Computed values

* K2SeCl4I2 (#139): PET-OMat-S (machine-learned potential) atomic volume 34 Å³ per atom
* Ga5C3N (#186): PET-MAD-S 1.6+D3(BJ) (machine-learned potential) (remark: without LO-TO splitting) highest phonon wavenumber at q = 0 (without LO–TO splitting) 724 1/cm
* lead(IV) fluoride (PbF4) (#15): r2SCAN+D3(BJ) (remark: doubtful: two programs disagree under rev-vdW-DF2) atomic volume 12 Å³ per atom; vs expt.: PbF4 (I4/mmm): volume 14.48 Å³/atom (diffraction)
* Mg3Al2SiO8 (#8), (010)-plane biaxial strain: +0.5%: r²SCAN lattice constant a 16.71 angstrom, b-axis lattice constant 3.003 angstrom, c-axis lattice parameter 5.573 angstrom, ρ 3.376 g cm⁻³, average distance from each atom to its closest neighbor 1.842 angstrom, shortest Mg–neighbor distance in the first coordination shell 1.884 angstrom
* Pd4Ni (R-3m), spins alternating (0001) planes: BEEF-vdW density of states within about 0.4 eV of the Fermi energy 1.599 states/eV per atom, largest local spin magnetic moment μ_spin 0.928 Bohr magnetons, energy with respect to the ferromagnetically initialized state 7.89 meV per Ni atom
* CoWAs2 (#194): PBEsol+DMFT maximum PM-phase persistent d-shell moment 0.115 Bohr magnetons, largest instantaneous d-shell magnetic moment 1.336 Bohr magnetons, quasiparticle mass enhancement 1/Z 1.191
* MgNiSn2O6 (#146), magnetic moments reversed on every other (10-11) plane: r2SCAN50 calculated band gap E_g 8.0 eV
* Nb3VO10 (#6): GGA-PBEsol CBM effective mass 1.70 m₀
* pyrite-type zinc dioxide: TASK reflectance R at λ = 589 nm 8.672 %, index of refraction at 589 nm 1.835, k (589 nm) 0.000, index of refraction at 193 nm 1.934, k (193 nm) 0.143
* Mg5Y3 (#139): r²SCAN formation energy from the elements -0.1 eV atom⁻¹
* In2GaAs3 (#12), at 3 GPa: GGA-PBEsol lattice constant a 5.623 angstrom, b-axis lattice constant 5.466 angstrom, c-axis lattice parameter 16.24 angstrom, ρ 6.977 g cm⁻³, average distance from each atom to its closest neighbor 2.635 angstrom, shortest In–neighbor distance in the first coordination shell 2.728 angstrom
* MgAg2SnS4 (#121): r²SCAN CBM effective mass 0.20 m₀
* TiNi2Si6 (#164), (0001)-plane biaxial strain: -3%: r²SCAN lattice constant a 3.585 angstrom, c-axis lattice parameter 10.89 angstrom, ρ 4.574 g cm⁻³, average distance from each atom to its closest neighbor 2.322 angstrom, shortest Ti–neighbor distance in the first coordination shell 2.565 angstrom, longest Ti–neighbour distance in the first coordination sphere 2.756 angstrom
* Au7Co (#225), with the lattice vectors of Ir7Co: HSE (remark: doubtful) Hill shear modulus 63.12 GPa, Young's modulus E in the Hill approximation 180.4 GPa, Poisson's ratio ν_H in the Hill approximation 0.429, longitudinal wave speed c_L in a polycrystal 4.844 km s⁻¹, polycrystalline transverse sound velocity 1.712 km s⁻¹, θ_D from elastic constants 241.2 K
* Ga4NPAs2 (#115): r²SCAN Hill shear modulus 56.67 GPa, Young's modulus E in the Hill approximation 141.3 GPa, elastic constant C11 181.0 GPa, elastic constant C12 36.15 GPa, elastic constant C13 65.73 GPa
* In3GaTeS3 (#6), (001)-plane biaxial strain: +0.5%: HSE calculated direct band gap 2.052 eV